We ran hybrid DFT (HSE06) on tetragonal Tl5Se2I (I4/mcm, tetragonal) and found that its theoretical least direct gap is 1.03 eV.
When orthorhombic AgAl3Te5 (C2221, orthorhombic) is calculated with hybrid DFT (HSE06), the theoretical least direct gap is 1.51 eV.
We ran r2SCAN+U on LuVO3 perovskite and found that its theoretical least direct gap is 1.05 eV.
We ran hybrid DFT (HSE06) on moschelite (dimercury diiodide) and found that its theoretical least direct gap is 2.41 eV.
We ran hybrid DFT (HSE06) on orthorhombic bismuth(III) fluoride (BiF3) (Pnma, orthorhombic) and found that its theoretical least direct gap is 6.73 eV.
We ran hybrid DFT (HSE06) on InAl3Te6 (P1) and found that its theoretical least direct gap is 1.78 eV.
We ran hybrid DFT (HSE06) on rhombohedral Sr3Mn2Sb2Te2 (R-3m, rhombohedral) and found that its theoretical least direct gap is 2.06 eV.
We ran r2SCAN+rVV10 on tetragonal Li2PbCl4 (I4/mmm, tetragonal) and found that its theoretical least direct gap is 2.78 eV.
When Ca4TiN4 (P-1) is calculated with hybrid DFT (HSE06), the theoretical least direct gap is 2.62 eV.
When hexagonal CsKPt (P63/mmc, hexagonal) is calculated with hybrid DFT (HSE06), the theoretical least direct gap is 2.13 eV.
When hexagonal copper(I) tetrathiophosphate (Cu3PS4) (P63mc, hexagonal) is calculated with hybrid DFT (HSE06), the theoretical least direct gap is 1.76 eV.
We ran r2SCAN+D4 on orthorhombic tellurium chloropentafluoride (TeClF5) (Cmcm, orthorhombic) and found that its theoretical least direct gap is 3.99 eV.
We ran r2SCAN+rVV10 on KMn4AsSe3 (Cmcm) and found that its theoretical least direct gap is 1.41 eV.
We ran r2SCAN+U on Y2CoMnO6 (P21/c) and found that its theoretical least direct gap is 2.11 eV.
We ran hybrid DFT (HSE06) on ZnWTe2Cl2 (P3m1) and found that its theoretical least direct gap is 1.45 eV.
When monoclinic IrBS3 (C2/m, monoclinic) is calculated with hybrid DFT (HSE06), the theoretical least direct gap is 1.10 eV.
When trigonal dirubidium tungstate (Rb2WO4) (P-3m1, trigonal) is calculated with DFT-PBE, the theoretical least direct gap is 4.41 eV.
We ran DFT (r2SCAN) on hexagonal YAgO2 (P63/mmc, hexagonal) and found that its theoretical least direct gap is 3.23 eV.
When monoclinic AlF3·H2O (Cm, monoclinic) is calculated with hybrid DFT (HSE06), the theoretical least direct gap is 8.92 eV.
We ran DFT (r2SCAN) on Ni3SnP6 (C2/c) and found that its theoretical least direct gap is 0.24 eV.
When ZnGeN2 (Pna21) is measured, the band gap is 3.42 eV (powder). When chalcopyrite zinc germanium dinitride is calculated with hybrid DFT (HSE06), the theoretical least direct gap is 3.02 eV, the density is 6.08 g/cm³ and the energy above competing phases is 9 meV/atom.
When Li6YBi3 (P-3m1) is calculated with DFT (r2SCAN), the theoretical least direct gap is 0.69 eV.
We ran hybrid DFT (HSE06) on cubic Cs2KTlF6 (Fm-3m, cubic) and found that its theoretical least direct gap is 6.07 eV.
When SbSeBr (Pnma) is measured, the band gap is 1.92 eV (single crystal, photoconductivity spectrum) and the density is 5.57 g/cm³ (298 K, X-ray). We ran HSEsol on SbSeBr (Pnma) and found that its theoretical least direct gap is 2.06 eV, its theoretical band gap with spin-orbit coupling is 1.77 eV, its density is 5.41 g/cm³ and its energy above competing phases is -30 meV/atom.
When monoclinic Lu2SnBr8 (C2/m, monoclinic) is calculated with hybrid DFT (HSE06), the theoretical least direct gap is 3.48 eV.
Experimentally, B2O3 (amorphous) has a density of 1.8 g/cm³ (ambient conditions). We ran hybrid DFT (HSE06) on monoclinic diboron trioxide (B2O3) (Cm, monoclinic) and found that its theoretical least direct gap is 7.82 eV and its density is 1.87 g/cm³.
Measurements on Zn3Ta2O8 (C2/c) find a band gap of 4.5 eV (powder, UV-Vis diffuse reflectance). We ran DFT (r2SCAN) on monoclinic Zn3Ta2O8 (C2/c, monoclinic) and found that its theoretical least direct gap is 4.26 eV.
When tetragonal MgP2O4F4 (I-4, tetragonal) is calculated with hybrid DFT (HSE06), the theoretical least direct gap is 7.77 eV.
When BaSc2F8 (C2/m) is calculated with hybrid DFT (HSE06), the theoretical least direct gap is 8.06 eV.
When rhombohedral Lu2AuO2F3 (R-3m, rhombohedral) is calculated with hybrid DFT (HSE06), the theoretical least direct gap is 4.10 eV, the density is 8.88 g/cm³ and the energy above competing phases is 124 meV/atom.
We ran hybrid DFT (HSE06) on monoclinic Na2LuSbTe4 (P2/m, monoclinic) and found that its theoretical least direct gap is 1.66 eV.
We ran hybrid DFT (HSE06) on pyrochlore Y2Cr2O7 and found that its theoretical least direct gap is 2.22 eV.